DFT results

With DFT-PBEsol, we obtain for Sr₃TiO₅ [I4/mcm] a volume of 14.9 Å³/atom.

Calculations on LaPb₂NbO₆ [Amm2] (+0.75% biaxial strain in the (001) plane) with MACE-MPA-0+D3(BJ) (machine-learned potential) yield an energy relative to the unstrained cell of 0.772 meV/atom and a mean in-plane stress, positive in tension of 0.915 GPa.

Measurements on BiFeO3 (R3c) find an ordered moment of 3.9 μB (for Fe, give or take 0.2, including the spin that spreads onto neighbouring oxygen, at 5 K, by inelastic neutron scattering, on a single crystal). With r2SCAN+rVV10, we obtain for rhombohedral BiFeO₃ a largest spin moment on one atom of 3.969 μB.

Calculations on tetragonal CsPb2Cl5 [I4/mcm] (on the lattice of CsPb2Br5) with PBEsol+D3 yield a hole mass (harmonic mean over directions) of 2.401 m_e.

Calculations on VSSe [P-6m2] with PBE+D3(BJ) yield a density of states within about 0.2 eV of the Fermi level of 0.510 states/eV per atom, a spin polarisation near the Fermi level of -26.10 % and a largest spin moment on one atom of 0.760 μB.

With DFT-r2SCAN, we obtain for Ag4SnIn [R3] (at 8 GPa) a volume of 18.0 Å³/atom.

In the lab, Sn (β (white), I41/amd) shows a density of 7.31 g/cm³ (293 K). Calculations on Sn [P4/nmm] with DFT-PBEsol yield a density of 7.156 g/cm³, a mean distance to the nearest neighbour of 3.061 Å, a lattice constant a of 4.211 Å, a lattice constant c of 3.107 Å and a mean distance from the Sn site to its 6 nearest neighbours of 3.076 Å.

Experiment gives WSe2 (P63/mmc) a bulk modulus of 72 GPa. Calculations on 1T-WSe₂ with rev-vdW-DF2 yield a bulk modulus of 49 GPa.

With rev-vdW-DF2, we obtain for TiS₂ [P6₃mc] a density of states within about 0.2 eV of the Fermi level of 0.144 states/eV per atom.

With PET-OMat-S+D3(BJ) (machine-learned potential), we obtain for MoSeTe [R3m] (-1% biaxial strain in the (0001) plane) a volume of 21.6 Å³/atom.

Calculations on Na₆S₅O [P3] (+2% uniaxial strain along [1-100], other dimensions held) with WC yield an energy relative to the unstrained cell of 1.270 meV/atom and a uniaxial stress, positive in tension of 0.953 GPa.

With DFT-PBEsol, we obtain for Sr₂ZrPbO₆ [Fm-3m] (remark: without LO-TO splitting) a highest zone-center phonon of 797 cm-1.

As measured, InN (P63mc) has a volume of 15.39 Å³/atom (diffraction). Calculations on B1 InN with GFN1-xTB (tight binding) yield a volume of 14.3 Å³/atom.

Calculations on MoWO6 [Amm2] (+0.8% biaxial strain in the (001) plane) with PET-OMat-S (machine-learned potential) yield an energy relative to the unstrained cell of 1.730 meV/atom and a mean in-plane stress, positive in tension of 2.451 GPa.

With RPBE, we obtain for Cd₃PBi [Cmme] a volume of 28.3 Å³/atom.

Calculations on a nanosheet of ordered Sn₀.₅Ge₀.₅Te (+1% biaxial strain in its plane) with revPBE (remark: doubtful) yield an electron affinity of 3.26 eV.

Calculations on Sc₂AlN₃ [I-4m2] with DFT-r2SCAN yield an electron effective mass of 0.68 m_e.

With TPSS, we obtain for Cs₂Sr₈Si₃S₅ [Fmm2] (remark: doubtful) a density of states within about 0.4 eV of the Fermi level of 0.454 states/eV per atom.

With DFT-PBEsol, we obtain for Ca₂Ag₂CTe [P-6m2] a computed band gap of 0.00 eV.

Calculations on rutile-type CoF₂ (+1.6% biaxial strain in the (001) plane) with PW91 yield a computed band gap of 0.51 eV.

With DFT-PBEsol, we obtain for ordered Sn₀.₁Ge₀.₂Si₀.₇ [R3m] a volume of 21.8 Å³/atom.

With PET-OMat-S (machine-learned potential), we obtain for Ga₄AlP₂As₃ [R3m] a lowest optical phonon at the zone centre (negative if imaginary) of 45.54 cm⁻¹.

Calculations on MgSnO2 [Ama2] with HSE06@PBE yield a computed band gap of 1.65 eV.

With DFT-PBE, we obtain for Ba₂CuTeO₆ [I4/mmm] a computed band gap of 0.34 eV.